HSE run on trigonal Co3NiPt2Si3 in P3m1 finished: calculated band gap = 0.00 eV
HSE run on InSnO3 in P-31m finished: calculated band gap = 2.25 eV
HISS run on cubic F6GaY (001) in Fm-3m, 16.2 Å thick finished: calculated band gap = 8.47 eV
rev-vdW-DF2 run on NbPo2H in R3m, sheet, 2 layers finished: calculated band gap = 0.79 eV
PBEsol+DMFT run on triclinic Cr2GeS2Se4V in P1 finished: calculated band gap = 0.00 eV
BLYP run on CuScY, (110) surface slab, thickness ≈ 12 Å, indices referred to the ordered cell, Zn substituted for the outermost Cu finished: calculated band gap = 0.00 eV
vdW-DF-C09 run on monoclinic HfTe8TiZr2 in P2/m, two-dimensional crystal, 1-layer finished: calculated band gap = 0.00 eV
HSE run on monoclinic MoO4Sr (001) in P2_1/c, 10.5 Å thick finished: calculated band gap = 5.65 eV
GGA-PBEsol run on tetragonal FePb2 in I4/mcm finished: calculated band gap = 0.00 eV
HSE run on orthorhombic InNiO3 (001) in Pnma, 10.2 Å thick (remark: doubtful) finished: calculated band gap = 0.32 eV
HSE run on tetragonal La5PSe4 (001) in I4/mmm, 15.0 Å thick finished: calculated band gap = 0.00 eV
HSE run on Au4Ga2In, (10-11) surface slab, thickness ≈ 11 Å, indices referred to the ordered cell, Sn substituted for the outermost Ga finished: calculated band gap = 0.00 eV
r²SCAN run on Ta2WO6 in P42/mnm, (001) surface, 16.9 Å film finished: calculated band gap = 0.00 eV
vdW-DF3-opt2 run on MoRu3Al2 in P4/mmm, (101) surface, 8.5 Å film finished: calculated band gap = 0.00 eV
HSE run on BaSr4Ca8 in C2/m, (110) surface, 5.2 Å film finished: calculated band gap = 0.00 eV
HSE run on Sc2InN in P63/mmc, (10-10) surface, 8.4 Å film finished: calculated band gap = 0.00 eV
HISS run on trigonal PbS2Sn in P-3m1 finished: calculated band gap = 0.31 eV [measured: PbS2Sn (Pnma): optical gap = 1.05 eV]
HSE run on monoclinic Ba4Mo2OS7 in C2/m (remark: doubtful: a missing or small moment may come from starting with too little spin, or none) finished: calculated band gap = 0.00 eV
HSE run on orthorhombic NiPt3S4 in Fmmm finished: calculated band gap = 1.24 eV
HSEsol run on monoclinic Co5Pt2 (001) in C2/m, 17.1 Å thick finished: calculated band gap = 0.00 eV
HSEsol run on tetragonal CrGeO4 (110) in I4_1md, 4.4 Å thick finished: calculated band gap = 2.21 eV
HSE run on BaZrP2 in R-3m, (11-20) surface, 7.8 Å film finished: calculated band gap = 0.83 eV
GGA-PBEsol run on cubic MnMoV2 (110) in Fm-3m, 4.2 Å thick finished: calculated band gap = 0.00 eV
HSE run on tetragonal AlZn (100) in P4/nmm, 7.0 Å thick finished: calculated band gap = 0.00 eV
HISS run on monoclinic AuCoHf2 (001) in P2_1/m, 12.2 Å thick finished: calculated band gap = 0.00 eV
LDA run on monoclinic IrSeSn (100) in P2_1/c, 11.8 Å thick finished: calculated band gap = 0.18 eV
HSE06+D3 run on trigonal AlClSe in P3m1 finished: calculated band gap = 4.63 eV
HSEsol run on monoclinic HfO3Pb (010) in P2_1/m, 8.6 Å thick finished: calculated band gap = 3.96 eV [measured: bulk HfO3Pb (perovskite, Pbam): band gap = 3.4 eV (optical measurement)]
LDA run on IrRh in Pmmn, (100) surface, 12.1 Å film finished: calculated band gap = 0.00 eV
HSE run on tetragonal HfMg3Ni4 (110) in P4/mmm, 10.9 Å thick finished: calculated band gap = 0.00 eV
HSE run on monoclinic AsGeW (010) in C2/m, 8.1 Å thick finished: calculated band gap = 0.00 eV
GGA-PBEsol run on monoclinic Al3Pd7 in C2/m finished: calculated band gap = 0.00 eV